{"compound": "BC8 Si", "system": "at 1.5 GPa", "experiment": "Si (Fd-3m) at ambient pressure: highest zone-centre phonon = 520.9 cm⁻¹ (Raman)", "method": "GGA-PBE", "remark": "without LO-TO splitting", "maximum zone-center phonon frequency (no LO-TO splitting) [1/cm]": 455}
{"compound": "SiSn", "space_group": "P63mc", "method": "HSE", "calculated energy band gap [eV]": 0.70}
{"compound": "W3MoSe4Te4", "space_group": "Pm", "system": "-1.2% uniaxial strain parallel to [100]", "method": "HSE06@PBE", "calculated direct band gap [eV]": 1.331}
{"compound": "Fe2PtPd intermetallic", "space_group": "I4/mmm", "method": "PET-OMat-S (machine-learned potential)", "incompressibility [GPa]": 64}
{"compound": "vanadium oxide VO", "space_group": "R-3m", "system": "+0.5% uniaxial strain parallel to [0001]", "experiment": "unstrained VO (Fm-3m): volume = 8.57 Å³/atom (diffraction)", "method": "PBE+U", "average volume per atom [A^3/atom]": 10.5}
{"compound": "In2NAs", "space_group": "Pmn21", "method": "MACE-MPA-0 (machine-learned potential)", "lowest zone-center optical phonon frequency (negative if imaginary) [1/cm]": 42.87}
{"compound": "SnSi4CGe4", "space_group": "R3m", "system": "at 9 GPa", "method": "DFT-LDA", "relative volume change [%]": -8.729}
{"compound": "tungsten molybdenum oxide WMoO6", "system": "isolated sheet, strained +0.75% along both in-plane axes", "method": "GGA-PBEsol", "mean nearest-neighbour distance [angstrom]": 1.780, "z_max − z_min of the atomic positions [angstrom]": 6.281, "shortest W–neighbor distance in the first coordination shell [angstrom]": 1.697, "largest W–ligand distance in the first coordination shell [angstrom]": 2.029}
{"compound": "MnNiGa2 intermetallic", "space_group": "Fm-3m", "method": "DFT-LDA", "calculated energy band gap [eV]": 0.00}
{"compound": "Ni6As2P", "space_group": "P-6", "method": "GGA-PBEsol", "average volume per atom [A^3/atom]": 11.7}
{"compound": "inverse Heusler Fe2NiSi", "method": "revPBE", "DOS within ~0.2 eV of E_F [states/eV per atom]": 0.842, "mean Fermi velocity ⟨v_F⟩ [10⁵ m/s]": 3.093, "spin polarisation of the electronic states near the Fermi level [%]": -47.90, "highest spin moment of any atom [μB]": 2.565}
{"compound": "sodium lithium chromium oxide NaLi3Cr2O6", "space_group": "P2/c", "method": "PBE+U", "lattice parameter a [angstrom]": 5.253, "b [angstrom]": 8.802, "cell length c [angstrom]": 5.108, "β (conventional cell) [degrees]": 107.8}
{"compound": "Ti3Cr3S", "space_group": "Cm", "method": "DFT-LDA", "average volume per atom [A^3/atom]": 13.2}
{"compound": "Sn3GeO8", "space_group": "Immm", "system": "(100) in-plane biaxial strain of +1%", "method": "TPSS", "CBM effective mass [mₑ]": 0.19}
{"compound": "indium aluminum phosphide InAl2P3", "space_group": "Cmc21", "method": "CHGNet 0.3.0 (machine-learned potential)", "average volume per atom [A^3/atom]": 22.2}
{"compound": "silver fluoride AgF2", "system": "isolated sheet", "method": "BLYP", "work function [eV]": 7.19}
{"compound": "CsCl-type CoSi", "space_group": "Pm-3m", "method": "WC", "remark": "doubtful: it includes the strain energy of another functional's geometry", "structural energy difference relative to the P213 form [meV atom⁻¹]": 211.1}
{"compound": "copper chromium oxide CuCr2O4", "space_group": "Fd-3m", "system": "(111) in-plane biaxial strain of +1.5%", "experiment": "unstrained CuCr2O4 (I41/amd): volume = 10.13 Å³/atom (295 K, diffraction)", "method": "GGA-PBE", "average volume per atom [A^3/atom]": 10.6}
{"compound": "W3MoS4Se4", "space_group": "P3m1", "system": "under uniaxial strain of +2.4% in the [1-100] direction, other dimensions fixed", "method": "GFN1-xTB (tight binding)", "calculated direct band gap [eV]": 1.565}
{"compound": "Ba3ZrRuSnO9", "space_group": "Amm2", "method": "GGA-PBE", "remark": "doubtful", "highest spin moment of any atom [μB]": 1.396}
{"compound": "LaIr3Si2", "space_group": "P6/mmm", "system": "at 2.5 GPa", "method": "PET-MAD-S 1.6 (machine-learned potential)", "average volume per atom [A^3/atom]": 16.6}
{"compound": "InPS4", "space_group": "I-4", "experiment": "band gap = 3.44 eV", "method": "PBE0@PBE", "calculated energy band gap [eV]": 4.20}
{"compound": "lead zirconium titanium oxide Pb2ZrTiO6", "space_group": "Pmm2", "method": "GGA-PBEsol", "remark": "without LO-TO splitting", "maximum zone-center phonon frequency (no LO-TO splitting) [1/cm]": 714}
{"compound": "InCuSn2 intermetallic", "space_group": "Pmma", "method": "SevenNet-l3i5 (machine-learned potential)", "incompressibility [GPa]": 33}